r²SCAN predicts that calcium ferrite-type MgAl₂O₄ (No. 62) has a V/N of 9 Å³ per atom. In the lab, MgAl2O4 (Fd-3m) shows a volume of 9.42 Å³/atom (diffraction). HSE06 gives In₄SnS₄ (No. 205) a V/N of 28 Å³ per atom.